First-principles data

| Compound | Space group | Case | Theory | Remark | Computed band gap [eV] | measured |
|---|---|---|---|---|---|---|
| Zn3SO2 | Pm, monoclinic | - | GGA-PBEsol | - | 0.2 | - |
| intermetallic Hf2CrIn | Cmmm, orthorhombic | - | vdW-DF-C09 | - | 0.0 | - |
| GaAlTe3 (gallium aluminum telluride) | Cmc21, orthorhombic | - | DFT-LDA | - | 0.6 | - |
| K2Mg2PSb | P4mm, tetragonal | - | M06 | - | 2.6 | - |
| Li2AuInCl6 | R3 | - | MN15-L | - | 2.8 | - |
| MgCdS2 (magnesium cadmium sulfide) | P3m1, trigonal | -3% [1-100] uniaxial strain, lateral dimensions fixed | HSE | - | 2.9 | - |
| rocksalt lead monoselenide | - | +1.8% [001]/[110] shear strain | HSE | - | 0.7 | unstrained PbSe (Fm-3m): band gap 0.28 eV (direct) |
| WGe (tungsten germanide) | P213, cubic | - | MS-B86bl | - | 0.0 | - |
| Hf2V2C3 (hafnium vanadium carbide) | I4/mmm, tetragonal | - | HSE | - | 0.0 | - |
| Ga2CS | I-42d | -1.2% biaxial strain in the (100) plane | HSEsol | - | 2.3 | - |
| Ge2Bi2S5 | P-3m1, trigonal | - | HISS+SOC | - | 0.8 | - |
| LiSeO3F | C2/m, monoclinic | - | DD-r2SCANH | - | 9.0 | - |
| In3GaN2As2 | Cm | +1% biaxial strain in the (010) plane, other dimensions held | mBJ | - | 0.0 | - |
| Pb4CdSTe4 | R-3m, rhombohedral | (0001) in-plane biaxial strain of -0.8% | GW (G0W0@r2SCAN) | - | 0.8 | - |
| copper zinc tin sulphide | I-4, tetragonal | ε_[001] = -1.5%, uniaxial | GLLB-SC | - | 1.2 | - |
| yttrium oxyselenide | P-3m1, trigonal | (0001) in-plane biaxial strain of +3.6% | DD-RSH-CAM | - | 4.0 | - |
| LiVSe3 (lithium vanadium selenide) | Cm, monoclinic | - | HSE | - | 1.4 | - |
| intermetallic Ti4Zn | I4/mmm, tetragonal | - | HSEsol | doubtful: it relaxed to a cell whose proportions differ from the given one's by over 8% | 0.0 | - |
| elemental gallium | Cmcm, orthorhombic | 12 GPa | LDA+SOC | - | 0.0 | Ga (Cmce) at ambient pressure: band gap 0 eV (a metal, no gap) |
| Ba2GaNbO6 (barium gallium niobium oxide) | Fm-3m, cubic | - | HSE | - | 4.8 | - |
| SnSi3 (tin silicide) | C2/m, monoclinic | - | HSE | - | 0.6 | - |
| SnCGe2 | P-4m2 | on the lattice of SnSiGe2 | DFT-LDA | - | 0.0 | - |
| AgAlSO5 | C2/c, monoclinic | - | HSE | - | 4.4 | - |
| MoWTe4 (molybdenum tungsten telluride) | Pmm2, orthorhombic | - | r2SCAN+rVV10 | - | 1.1 | - |
| Tl2O2ClI | Pmm2, orthorhombic | (001) in-plane biaxial strain of +2.4% | rVV10 | - | 0.0 | - |
| ScGaAlN3 (scandium gallium aluminum nitride) | Imm2, orthorhombic | (001) in-plane biaxial strain of -2% | B1WC | - | 2.7 | - |
| HfO2 | P42/nmc | at 2.5 GPa | GLLB-SC | - | 7.9 | HfO2 (phase not stated) at ambient pressure: band gap 5.6 eV |
| ZnGaPS | R3m, rhombohedral | - | HSE | - | 2.8 | - |
| Ga7AlAs7Sb | R3m, rhombohedral | - | SCAN+rVV10 | - | 0.0 | - |
| BaPtS6 (barium platinum sulfide) | P-1, triclinic | - | evGW@r2SCAN | - | 3.2 | - |
| MgZnO2 | P4/mmm | 1 + 1 superlattice | GGA-PBEsol | - | 1.5 | Mg0.5Zn0.5O (alloy): band gap 4.5 eV (film) |
| stannite Cu2CdGeTe4 | - | 1.5 GPa | r2SCAN0 | doubtful | 1.5 | - |